Simulation summary

formula & symmetry & system & method & mean atomic volume [Å^3/atom] & measured \\
\hline
Li1 Na5 S6 & Amm2 & - & PET-MAD-S 1.6 (machine-learned potential) & 21.4 & - \\
CdI2-type HfS$_2$ & - & -1.5% (0001) biaxial strain & PBE+D3(BJ) & 21.0 & - \\
ordered W$_{0.5}$Mo$_{0.5}$SeS & P-6m2 & - & PBE+D3(BJ) & 18.5 & - \\
zinc-blende HgSe & F-43m & -1.2% biaxial strain in the (111) plane & MACE-MPA-0 (machine-learned potential) & 30.6 & unstrained HgSe (F-43m): volume = 28.07 Å³/atom (diffraction) \\
Sc5InN6 & Cmmm & -0.75% biaxial strain in the (100) plane & PBE & 11.7 & - \\
As1 K2 O6 Ta1 & Fm-3m & - & PBE & 11.8 & - \\
Hf1 Se4 V1 & Pc & +1.5% (001) biaxial strain & PBEsol & 21.8 & - \\
TiSiO4 & C2 & at 4 GPa & PBEsol & 14.7 & - \\
Ba2 Hf1 O6 Pb1 & P4/mmm & - & PET-MAD-S 1.6 (machine-learned potential) & 15.2 & - \\
La4 O9 Y2 & C2/m & -2.25% (100) biaxial strain & MACE-MPA-0+D3(BJ) (machine-learned potential) & 15.0 & - \\
Cr2 O6 Pb1 Si1 & P4mm & - & rev-vdW-DF2 & 12.4 & - \\
Ga2 In1 N3 & P6$_3$mc & -1% (0001) biaxial strain & PBE & 13.0 & - \\
Co1 Ga1 Na2 O4 & C2/m & uniaxially strained by +1.6% along [010] & PBEsol & 9.9 & - \\
Ga2AsP & P3m1 & - & PBEsol & 21.3 & - \\
C2 Si1 Ta1 & P3m1 & P3m1 configuration, 38% heteroatomic pairs & PBEsol & 12.2 & - \\
ScAlN2 & R-3m & - & r2SCAN & 9.8 & - \\
ordered Ti$_{0.5}$Zr$_{0.5}$N & P4/mmm & - & r2SCAN & 10.9 & - \\
ordered TiGaSn$_{0.5}$Ge$_{0.5}$ & P4mm & uniaxially strained by +1% along [110] & PBEsol & 17.7 & - \\
O2 Se2 V1 Y1 & P-4m2 & under an applied pressure of 3 GPa & PBE & 18.9 & - \\
Ge2 Hf1 Si1 & P-4m2 & - & PET-OMat-S (machine-learned potential) & 25.0 & - \\
ordered MoSe$_{0.5}$Te$_{1.5}$ & P3m1 & - & r2SCAN+rVV10 & 24.3 & - \\
As1 Ca1 Fe2 P1 & I4mm & uniaxially strained by -3% along [100] & MACE-MPA-0 (machine-learned potential) & 15.2 & - \\
ordered W$_{0.5}$Mo$_{0.5}$Se$_2$ & P-6m2 & - & rVV10 & 21.5 & - \\
Hg2 Mg1 S2 Se1 & P3m1 & - & LDA & 24.8 & - \\